V (Fd-3m, No. 227) by DFT-PBEsol -> density of states N(E) averaged over approximately E_F ± 0.2 eV 1.418 states/eV per atom, Drude plasma energy ħω_p averaged over directions 3.793 eV, bulk resistivity × MFP, directional mean 9.129 10⁻¹⁶ Ω m²; vs experiment: V (Im-3m): plasma energy 4.9 eV (295 K, Drude fit)
ZrV2S4Se2 (P-3m1) by DFT (LDA) -> density of states N(E) averaged over approximately E_F ± 0.2 eV 0.559 states/eV per atom, spin polarization near the Fermi level 6.04 %, maximum local spin moment 0.528 Bohr magnetons
Al3Nb2 (Fdd2, No. 43) by DFT (LDA) -> density of states N(E) averaged over approximately E_F ± 0.2 eV 0.593 states/eV per atom
CGeSn2 (R3m, No. 160) by mBEEF -> density of states N(E) averaged over approximately E_F ± 0.2 eV 0.096 states/eV per atom
HfIn2Tl (I-4m2, No. 119) by DFT-PBEsol -> density of states N(E) averaged over approximately E_F ± 0.2 eV 0.361 states/eV per atom, mean carrier speed at the Fermi energy 6.822 10⁵ m/s, G_VRH 41.15 GPa, Hill-averaged Young's modulus 105.8 GPa, elastic stiffness c11 121.3 GPa, elastic stiffness c12 77.95 GPa
ordered TiSi0.5Ge1.5 (Amm2, No. 38), in the unit cell of Mo2SiGe3 by SCAN -> density of states N(E) averaged over approximately E_F ± 0.2 eV 0.757 states/eV per atom
MgZn5 (R32, No. 155) by HISS -> density of states N(E) averaged over approximately E_F ± 0.2 eV 0.157 states/eV per atom
MoSe3 (P6_322, No. 182) by MS0 -> density of states N(E) averaged over approximately E_F ± 0.2 eV 0.657 states/eV per atom